First-principles data

[EAM (force field)] Au-Cu compound Au3Cu (space group R-3m): V/N = 15.9 Å^3/atom [experiment: Au3Cu (Pm-3m): volume = 15.58 Å³/atom (diffraction)]
[r2SCAN] Fe-Pd-Pt compound FePd2Pt2 (space group Cm): V/N = 14.7 Å^3/atom
[PBEsol] W-Pt-Pd compound W2PtPd3 (space group Pmm2): V/N = 14.7 Å^3/atom
[MACE-MPA-0 (machine-learned potential)] Hf-Zr-Ir-W compound HfZrIrW3 (space group R3m): V/N = 18.0 Å^3/atom